DFT results

YScF6 (C2) was studied in r2SCAN, where its mean atomic volume equals 18.5 Å³ per atom.
W2MoSi6 (C222) was studied in PBEsol, where its mean atomic volume equals 13.3 Å³ per atom.
CdSnO3 (C2/m) was studied in PBE, where its mean atomic volume equals 14.5 Å³ per atom.
Within PET-OMat-S (machine-learned potential), ZnCdCr₄S₈ (F4̄3m) is found to have a mean atomic volume of 18.8 Å³ per atom.
In the lab, NaRhO2 (R-3m) shows a volume of 10.75 Å³/atom (diffraction). NaRhO₂ (R3̄m) was studied in PBEsol, where its mean atomic volume equals 10.7 Å³ per atom.
Within PBEsol, Al₃In₃Ga₂N₈ (Cm) is found to have a mean atomic volume of 12.5 Å³ per atom.
TaNbO₅ (Pmc2₁) was studied in SevenNet-0+D3(BJ) (machine-learned potential) (remark: doubtful: it relaxed to a cell whose proportions differ from the given one's by over 8%), where its mean atomic volume equals 16.8 Å³ per atom.
Within PET-MAD-S 1.6+D3(BJ) (machine-learned potential), Sn2SSe3 (Pc) is found to have a mean atomic volume of 25.3 Å³ per atom.